Calculated properties

As measured, Sc2O3 (Ia-3) has a band gap of 6.3 eV. Within HSE06, scandium oxide (#167) is found to have a theoretical band gap of 6.03 eV.